Simulation summary

Ru4Cu3Al3 (C2/m) by PET-OMat-S (machine-learned potential) (remark: without LO-TO splitting) -> top optical phonon 345 cm⁻¹
FeCo4 intermetallic (No. 71) by PBE -> lattice constant a 2.515 Å, lattice constant b 3.514 Å, lattice constant c 12.63 Å, density 8.675 g/cm³, mean distance to the nearest neighbour 2.488 Å, shortest distance between two atoms 2.481 Å
(11-20) KO3Cl phase II surface, 5.7 Å thick film by PBEsol -> electron affinity 1.2 eV
Ti4NbRu5 intermetallic (No. 83), (101)-oriented surface, 8.4 Å thick film by r²SCAN+rVV10 -> density of states within about 0.2 eV of the Fermi level 0.715 states/eV per atom
NaZnAs (sodium zinc arsenide) (No. 129) by PBEsol -> lattice constant a 4.121 Å, lattice constant c 7.046 Å [experiment: a = 4.176, c = 7.088 Å (C38)]
LiYGa4 intermetallic (No. 187), (11-20)-oriented surface, 8.7 Å thick film by PBEsol (remark: doubtful: it includes the strain energy of another functional's geometry) -> surface energy 1.3 J/m²
MnFe2Ni3 intermetallic (No. 47) by PBEsol -> energy of formation 0.0 eV per atom
MgZnSSe (No. 156) by PBE -> bulk modulus 54 GPa
WMoO6 (P4cc), neutral O vacancy (next to 1 W), 32-atom cell, from the pure elements by PBE+rVV10L (remark: doubtful: it includes the strain energy of another functional's geometry) -> defect formation energy 2.8 eV
InGaAl4As6 (indium gallium aluminum arsenide) (No. 21) by r²SCAN (remark: doubtful: it includes the strain energy of another functional's geometry) -> energy of mixing from GaAl2As3 and InAl2As3 in the I-4m2 structure 1.136 meV/atom
(010) In2GaP2As surface (No. 44), 6.2 Å thick film by PBE -> mean distance to the nearest neighbour 2.517 Å, distance between the film's outermost nuclei 4.663 Å, shortest distance between two atoms 2.419 Å
GaAl2P2As (No. 1), neutral Ga(Al) defect (site 2 of 4), 24-atom simulation cell, with respect to the elemental phases by LDA (remark: doubtful: it includes the strain energy of another functional's geometry) -> defect formation energy 0.4 eV
(0001) corundum-type gallium oxide surface, 6.7 Å thick film by PBEsol -> mean distance to the nearest neighbour 1.868 Å, distance between the film's outermost nuclei 4.512 Å, shortest distance between two atoms 1.783 Å
CaPd2Ge2 (calcium palladium germanide) (No. 139), (100)-oriented surface, 6.5 Å thick film by LDA -> density of states within about 0.2 eV of the Fermi level 0.530 states/eV per atom
HfSiC2 (No. 8), Nb(Hf) defect (site 1 of 2), -1.5% biaxial strain in the (11-20) plane (indexed on the ordered cell), 1 in 8 by PBE -> lattice constant a 5.685 Å, lattice constant b 3.350 Å, lattice constant c 10.87 Å, mean distance from the doped site to its 4 nearest neighbours 2.048 Å, change in volume per atom -0.600 %
MoReS4 (molybdenum rhenium sulfide) (No. 8), sheet, 1-layer by PBE+D3(BJ) -> cleavage energy 0.6 J/m²
ordered W0.75Mo0.25Si2 (No. 10), neutral W(Si) defect (site 3 of 4), cell size N_atoms = 24 by r²SCAN -> mean outward shift of the defect site's first shell of neighbours 0.023 Å, largest shift of a host atom 0.087 Å
Sr2CuO2Br2 (No. 139) by PET-OMat-S (machine-learned potential) -> volume 21 Å³ per atom [experiment: volume = 19.50 Å³/atom (diffraction)]
Al3Co, (111) film, about 11 Å thick, with Sb for the outermost Al by LDA -> density of states within about 0.2 eV of the Fermi level 0.595 states/eV per atom
NiSi (Pmmn), (100) surface, 7.4 Å film by PBEsol -> work function 4.9 eV [experiment: NiSi (Pnma): work function = 4.82 eV]
YSc2N3 (yttrium scandium nitride) (No. 63) by PBE -> energy of formation -1.8 eV per atom
rhombohedral barium titanate, neutral V(Ba) defect, cell size N_atoms = 35 by PBE (remark: doubtful: the moment doesn't fit the electron count, so bands are partly filled on this k-mesh) -> net spin moment of the cell 1.87 μB, largest spin moment on one atom 0.131 μB
LuReNiAl intermetallic (No. 216), (110)-oriented surface, 4.4 Å thick film by PET-OMat-S (machine-learned potential) -> surface energy 0.9 J/m²
Cu5SbAsO10 (No. 1) by MACE-MPA-0 (machine-learned potential) -> shear modulus (Hill average) 23.60 GPa, Young's modulus (Hill average) 61.33 GPa, highest zone-centre vibration of the computed cell 717.2 cm⁻¹, Poisson's ratio (Hill average) 0.299, longitudinal speed of sound in a polycrystal 3.982 km/s, transverse speed of sound in a polycrystal 2.131 km/s